Calculated properties

Li₆CSe (space group P6̄m2, no. 187), at 6 GPa by PET-OMAD-S (machine-learned potential) -> volume per atom 11.5 Å³/atom
PbCd5S2Se4 (space group Cm) by GLLB-SC -> computed energy gap 1.58 eV
ScBi2FeO6 (space group R3), +2% biaxial strain in the (0001) plane by SevenNet-0 (machine-learned potential) -> volume per atom 13.8 Å³/atom
B3 aluminum phosphide by DFT (r2SCAN) -> volume per atom 20.5 Å³/atom
ZnSnO₃ (zinc metastannate) (space group Pnma, no. 62), on the lattice of CdSnO3 by DFT-PBE -> conduction-band effective mass 0.14 m_e
ZrSiS (zirconium silicon sulfide) (space group P4/nmm, no. 129), at 6 GPa by HSE03 -> computed energy gap 0.00 eV; vs measured: ZrSiS (tetragonal layered, P4/nmm) at ambient pressure: band gap 0 eV (metallic, no gap)
TaV₂RuCN₃ (space group P3m1, no. 156) by DFT-PBE -> total DOS at the Fermi energy 0.602 states/eV per atom
Pb₃Zn₂S₃Se₂ (space group R3m, no. 160) by PET-OMat-S (machine-learned potential) -> lowest Γ-point phonon frequency excluding acoustic modes (imaginary reported as negative) -37.17 1/cm
BaSrMgReO6 (space group F-43m), +1.5% uniaxial strain along [001] by DFT-PBE -> total magnetic moment per atom 0.10 μB/atom
TiVSe₂Te₂, sheet, -2% biaxial strain in its plane by DFT-PBEsol -> N(E) within ~0.2 eV of E_F 0.612 states/eV per atom, electron spin polarization in an energy window around E_F 29.69 %, largest single-site spin moment (m_max) 1.035 Bohr magnetons, energy relative to the unstrained structure 6.788 meV atom⁻¹, average in-plane stress (tensile positive) -1.549 N/m
Al3Bi3N8 (space group P-6), at 15 GPa by DFT (LDA) -> unit-cell parameter a 7.984 angstrom, cell length c 3.225 angstrom, density ρ 7.647 g/cc, average nearest-neighbor distance 1.883 angstrom
Ag2ZnSnS4 (space group Pmn21) by HSE06@PBE -> computed lowest direct bandgap 1.384 eV
WB4 (space group Immm), on the lattice of CrB4 by revTPSS -> N(E) within ~0.2 eV of E_F 0.062 states/eV per atom
Li₃Ga₂FeS₆, sheet by r²SCAN+rVV10 (remark: not the ground state) -> heat of formation -0.88 eV atom⁻¹
CoPdSi₂ (space group P2₁, no. 4), -1.6% biaxial strain in the (001) plane by DFT-PBE -> longest Co–neighbour distance in the first coordination sphere 2.919 angstrom, ε_zz (z normal to the (001) plane) 2.377 %
Ge₂MoCrTe₆, sheet, +2% biaxial strain in its plane by DFT (LDA) -> total magnetic moment per atom 0.59 μB/atom